1. Mn3In2Si (Cmmm): HSEsol (remark: doubtful: the cells may differ in a second way, such as a distortion that only some of them made, so their differences needn't come from the stated change) largest atomic spin magnetic moment 4.353 μ_B
2. Mg2GeO4 (C2/m): DFT-LDA V/N 10 Å3/atom [observed: Mg2GeO4 (Fd-3m): volume 10.01 Å³/atom (diffraction)]
3. ScAuTe2 (R-3m): PET-MAD-S 1.6 (machine-learned potential) E_form -0.7 eV/atom
4. Nb2Hf2C3 (R3m), in the Cr2Hf2C3 lattice: SG4 density of states within about 0.2 eV of the Fermi energy 0.411 states/eV per atom
5. KInS2 (Pna21), (100) biaxial strain, ε = +2%: HSE06 hybrid DFT calculated minimum direct band gap 3.009 eV
6. TaTiW2Mo2 (I4/mmm): HSEsol density of states within about 0.4 eV of the Fermi energy 0.677 states/eV per atom
7. SbRhF6 (R-3): HSE06 hybrid DFT calculated E_gap 3.4 eV
8. Mg6SnSSe6 (R3m): r2SCAN meta-GGA crystal density 4.334 g cm⁻³, average nearest-neighbor distance ⟨dNN⟩ 2.741 Å, unit cell dimension a 3.890 Å, c-axis length 67.57 Å, average distance from the Mg site to its 6 nearest neighbors 2.730 Å
9. Li2MgI4 (Imma): PET-MAD-S 1.6 (machine-learned potential) E_form -1.4 eV/atom
10. LaGaO3 (Imma): GGA-PBEsol V/N 12 Å3/atom [observed: LaGaO3 (Pnma): volume 11.74 Å³/atom (diffraction)]
11. MnPtPdCu (F-43m): GGA-PBEsol (remark: not the ground state) crystal density 12.80 g cm⁻³, average nearest-neighbor distance ⟨dNN⟩ 2.606 Å, unit cell dimension a 6.017 Å, average distance from the Mn site to its 8 nearest neighbors 2.606 Å
12. BaAgF6 (R-3m): PBEsol+D3(BJ) density of states within about 0.2 eV of the Fermi energy 0.664 states/eV per atom